First-principles data

crystal  space group  case  measured  method  remark  result
güggenite (Cu2MgO3)  -  Fe incorporated on the Cu sublattice, 12.5% Fe doping  -  GGA-PBEsol  -  lattice parameter a 4.082 Å; unit cell dimension b 9.353 Å; c lattice constant 3.151 Å; average of the 4 shortest interatomic distances from the doping site 1.863 Å; change in cell volume per atom 0.954 %
Si4C3Ge  P-4m2  B substituting for C (site 2 of 2), 1 in 12  -  GGA-PBEsol  -  lattice parameter a 3.225 Å; c lattice constant 9.631 Å; average of the 4 shortest interatomic distances from the doping site 1.950 Å; change in cell volume per atom 1.421 %
monoclinic germanium phosphide  C2/m, no. 12  -  a = 15.14, b = 3.638, c = 9.19 Å (on the paper's own axes); GeP (tetragonal high-pressure phase (distorted NaCl), quenched, I4mm): density 4.9 g/cm³ (X-ray density)  r²SCAN+D3(BJ)  -  lattice parameter a 15.38 Å; unit cell dimension b 3.631 Å; c lattice constant 9.243 Å; D_calc 4.094 g/cc; average distance from each atom to its closest neighbor 2.338 Å; angle between the a and c axes of the conventional cell 102.4 degrees
cubic SrSnO3  Pm-3m  -  SrSnO3 (perovskite, Pnma): density 6.434 g/cm³ (from unit-cell volume)  r²SCAN  -  lattice parameter a 4.067 Å; D_calc 6.278 g/cc; average distance from each atom to its closest neighbor 2.202 Å; avg. distance from Sr to its 12 NNs 2.876 Å
In2PSb  -  (11-20)-oriented film, roughly 8 angstroms thick, using the ordered phase's crystallographic axes  -  GGA-PBE  -  lattice parameter a 6.932 Å; unit cell dimension b 7.587 Å; average distance from each atom to its closest neighbor 2.754 Å; vertical distance between the top and bottom atoms 6.312 Å
D022 TiAl3  I4/mmm  -  a = 3.846, c = 8.607 Å, density 3.35 g/cm³  GGA-PBEsol  -  lattice parameter a 3.821 Å; c lattice constant 8.552 Å; D_calc 3.427 g/cc; average distance from each atom to its closest neighbor 2.702 Å; separation of the closest pair of atoms 2.702 Å
Zn2Hg3BeS6  Cm, no. 8  I incorporated on the S sublattice (site 5 of 6), 8.33% I doping  -  r²SCAN  doubtful: two programs disagree under PBEsol  lattice parameter a 20.70 Å
Ni20Fe3B6  Fm-3m, no. 225  -  a = 10.501 Å (Cr23C6 type (tau), metastable)  GGA-PBE  -  lattice parameter a 10.47 Å
Ga2In2SSe3  P3m1, no. 156  -  -  PBE+D3(BJ)  -  lattice parameter a 3.848 Å; c lattice constant 16.30 Å; D_calc 5.071 g/cc; average distance from each atom to its closest neighbor 2.541 Å; avg. distance from Ga to its 4 NNs 2.503 Å
SiRu  P4/mmm  Pd substituting for Ru, under -0.8% of biaxial strain in the (001) plane, 1 in 16  -  GGA-PBEsol  -  lattice parameter a 2.886 Å; c lattice constant 2.947 Å; average of the 8 shortest interatomic distances from the doping site 2.557 Å; change in cell volume per atom 0.736 %
CoCu2Al  P4mm  Pt substituting for Cu (next to 2 Al, 4 Co and 8 Cu), 1 in 16  -  GGA-PBEsol  -  lattice parameter a 2.895 Å; c lattice constant 5.557 Å; average of the 14 shortest interatomic distances from the doping site 2.668 Å; change in cell volume per atom 1.292 %
NiLaSi  I4_1md, no. 109  Co incorporated on the Ni sublattice, biaxially strained by -1.5% in the ordered crystal's own (001) plane, 1 out of 10  -  GGA-PBEsol  -  lattice parameter a 4.079 Å; c lattice constant 13.98 Å; average of the 3 shortest interatomic distances from the doping site 2.321 Å; change in cell volume per atom -0.226 %
1T-hafnium ditelluride  P-3m1, no. 164  -  a = 3.95, c = 6.69 Å (1T)  r²SCAN+D3(BJ)  -  lattice parameter a 3.967 Å; c lattice constant 6.760 Å
HfZrO4  P2_1/m, no. 11  Y incorporated on the Zr sublattice, 1 out of 4  -  GGA-PBEsol  -  lattice parameter a 5.867 Å; unit cell dimension b 3.459 Å; c lattice constant 7.367 Å; average of the 7 shortest interatomic distances from the doping site 2.276 Å; change in cell volume per atom 1.961 %
InAl3N4  P3m1  Zn substituting for In, 1 in 4  -  GGA-PBE  -  lattice parameter a 3.199 Å; c lattice constant 10.53 Å; average of the 4 shortest interatomic distances from the doping site 2.016 Å; change in cell volume per atom -2.087 %
In2GaAl2As5  Cm  -  -  GGA-PBE  -  lattice parameter a 13.86 Å; unit cell dimension b 4.177 Å; c lattice constant 10.23 Å; D_calc 4.686 g/cc; average distance from each atom to its closest neighbor 2.518 Å; angle between the a and c axes of the conventional cell 119.4 degrees
ZnCd2MgS2O2  Amm2, no. 38  -  -  GGA-PBE  -  lattice parameter a 3.811 Å; unit cell dimension b 8.785 Å; c lattice constant 9.359 Å
orthorhombic TiNiSi  Pnma  -  a = 6.148, b = 3.67, c = 7.017 Å (diffraction, on the paper's own axes)  GGA-PBEsol  -  lattice parameter a 6.092 Å; unit cell dimension b 3.624 Å; c lattice constant 6.953 Å; D_calc 5.825 g/cc; average distance from each atom to its closest neighbor 2.375 Å; separation of the closest pair of atoms 2.283 Å
Bi3SbTe6  Cm, no. 8  -  -  PBE+D3(BJ)  -  lattice parameter a 7.547 Å; unit cell dimension b 4.357 Å; c lattice constant 20.27 Å
Al2GaInN4  Pm, no. 6  C incorporated on the N sublattice (next to 3 Al and 1 Ga), 6.25% C doping  -  GGA-PBE  -  lattice parameter a 5.261 Å; unit cell dimension b 3.267 Å; c lattice constant 5.710 Å; average of the 4 shortest interatomic distances from the doping site 2.032 Å; change in cell volume per atom 1.027 %
SnSi3O8  Cmmm, no. 65  -  -  LDA  -  lattice parameter a 5.995 Å; unit cell dimension b 6.171 Å; c lattice constant 5.648 Å
Cd2SSe  P3m1  Cu substituting for Cd (next to 1 S and 3 Se), 1 in 18  -  GGA-PBEsol  -  lattice parameter a 4.180 Å; c lattice constant 6.877 Å; average of the 4 shortest interatomic distances from the doping site 2.366 Å; change in cell volume per atom -1.992 %
ZrHfS2Te2  Pm, no. 6  -  -  r²SCAN+D3(BJ)  -  lattice parameter a 6.357 Å; unit cell dimension b 3.807 Å; c lattice constant 6.595 Å
ZrHf3O8  Amm2, no. 38  Si incorporated on the Hf sublattice (site 1 of 2), 1 out of 6  -  r²SCAN  -  lattice parameter a 3.574 Å; unit cell dimension b 7.152 Å; c lattice constant 10.09 Å; average of the 4 shortest interatomic distances from the doping site 1.690 Å; change in cell volume per atom -2.556 %
RuCoAl  Cmcm  -  -  GGA-PBEsol  -  lattice parameter a 4.182 Å; unit cell dimension b 8.506 Å; c lattice constant 4.243 Å; D_calc 8.229 g/cc; average distance from each atom to its closest neighbor 2.454 Å; separation of the closest pair of atoms 2.410 Å
MgCd2Zn2Te5  Imm2  As substituting for Te (site 5 of 5), 20% As  -  GGA-PBEsol  -  lattice parameter a 4.333 Å; unit cell dimension b 4.331 Å; c lattice constant 31.88 Å; average of the 4 shortest interatomic distances from the doping site 2.541 Å; change in cell volume per atom -4.898 %
willemite-II Si3N4  I-43d  C substituting for N, 12.5% C  -  GGA-PBE  -  lattice parameter a 6.559 Å; average of the 3 shortest interatomic distances from the doping site 1.829 Å; change in cell volume per atom 2.288 %
SnS (tin monosulfide)  Pnma, no. 62  -  a = 11.32, b = 4.05, c = 4.242 Å (diffraction, on the paper's own axes), density 5.2 g/cm³ (orthorhombic)  GGA-PBEsol  -  lattice parameter a 11.14 Å; unit cell dimension b 3.988 Å; c lattice constant 4.230 Å; D_calc 5.331 g/cc; average distance from each atom to its closest neighbor 2.625 Å; separation of the closest pair of atoms 2.625 Å
NbHf2TiSi4  Pmmm, no. 47  -  -  r²SCAN  -  lattice parameter a 3.735 Å; unit cell dimension b 4.615 Å; c lattice constant 7.537 Å; D_calc 7.799 g/cc; average distance from each atom to its closest neighbor 2.628 Å; avg. distance from Ti to its 4 NNs 2.591 Å
bct tin  I4/mmm, no. 139  -  a = 3.182, c = 5.831 Å (diffraction); Sn (white tin (tetragonal), I41/amd): density 7.31 g/cm³  GGA-PBEsol  -  lattice parameter a 3.993 Å; c lattice constant 3.309 Å; D_calc 7.473 g/cc; average distance from each atom to its closest neighbor 3.272 Å; separation of the closest pair of atoms 3.272 Å
Al5CuMoW  Cmmm, no. 65  at a (110) biaxial strain of +1.5%, indices referred to the ordered structure's axes  -  GGA-PBE  -  lattice parameter a 5.322 Å; unit cell dimension b 5.423 Å; c lattice constant 8.416 Å
Nb2SSe3  P3m1, no. 156  As incorporated on the S sublattice, 1 out of 4  -  PBE+D3(BJ)  -  lattice parameter a 3.421 Å; c lattice constant 12.31 Å; average of the 3 shortest interatomic distances from the doping site 2.562 Å; change in cell volume per atom 0.727 %